crystal, space group, system, theory, remark, result, measured
elpasolite Cs2LiLaCl6, -, -, PET-OMAD-S (machine-learned potential), -, volume 29.7 Å³/atom, -
MnFe2Ni3, "P2/m, monoclinic", "+3% (001) biaxial strain, out-of-plane dimension fixed", MEAM (force field), -, "energy relative to the unstrained cell 23.25 meV/atom; mean in-plane stress, positive in tension 9.908 GPa", -
ZrNF, F-43m, -, DFT (PBEsol), doubtful, mean distance to the nearest neighbour 2.232 Å, -
HfWO5, "I4mm, tetragonal", -, MACE-MPA-0 (machine-learned potential), -, lowest optical phonon at the zone centre (negative if imaginary) -131.0 cm⁻¹, -
WZr7N8, "P-3m1, trigonal", -, PET-OMat-S (machine-learned potential), -, shear modulus (Hill average) 110.8 GPa; Young's modulus (Hill average) 287.4 GPa; Poisson's ratio (Hill average) 0.297; longitudinal speed of sound in a polycrystal 6.976 km/s; transverse speed of sound in a polycrystal 3.749 km/s; elastic Debye temperature 539.9 K, -
Fe2CoNi, "P-6m2, hexagonal", -, SevenNet-0 (machine-learned potential), -, volume 11.3 Å³/atom, -
Zn2SnSiO6, "R3, rhombohedral", -, MACE-MPA-0+D3(BJ) (machine-learned potential), -, volume 10.4 Å³/atom, -
W2MoO9, "P-3m1, trigonal", +1.6% uniaxial strain parallel to [0001], DFT (PBEsol), doubtful: the gap is so narrow that the bands may be inverted, electron effective mass 0.22 m_e, -
Ca2TiSnO6, "P4/mmm, tetragonal", -, DFT (PBE), -, electron effective mass 0.65 m_e, -
Sr2TaSnO6, "P4/mmm, tetragonal", -, MACE-MPA-0 (machine-learned potential), -, elastic constant C44 55.96 GPa; Poisson's ratio (Hill average) 0.160; longitudinal speed of sound in a polycrystal 4.848 km/s; transverse speed of sound in a polycrystal 3.085 km/s; elastic Debye temperature 418.4 K, -
LaYSc2O6, "P-3m1, trigonal", -, PBEsol0, -, calculated band gap 5.69 eV, -
Sc2PCl3, "P4/mmm, tetragonal", +1.5% uniaxial strain parallel to [110], DFT (PBEsol), -, "density of states within about 0.2 eV of the Fermi level 0.318 states/eV per atom; energy relative to the unstrained cell 1.458 meV/atom; uniaxial stress, positive in tension 1.512 GPa", -
Cd3ZnSSe3, "Cm, monoclinic", (001) plane strained biaxially by +3%, GLLB-SC, -, hole mass (harmonic mean over directions) 0.344 m_e, -
Sb2SSeTe, "R3m, rhombohedral", (0001) plane strained biaxially by +1.5%, B3LYP, "doubtful: the step to a band edge, which was taken from another method's bands, may not hold here", calculated smallest direct gap 0.940 eV, -
Cd4S3Se, "Amm2, orthorhombic", -1.5% uniaxial strain parallel to [010], hybrid DFT (HSE06), -, calculated band gap 1.81 eV, -
In3AlP4, "Cm, monoclinic", -, GW (G0W0 from PBE), -, calculated smallest direct gap 1.732 eV, "In3AlP4 (alloy, P63mc): band gap = 2.05 eV (nanostructure, 300 K, cathodoluminescence)"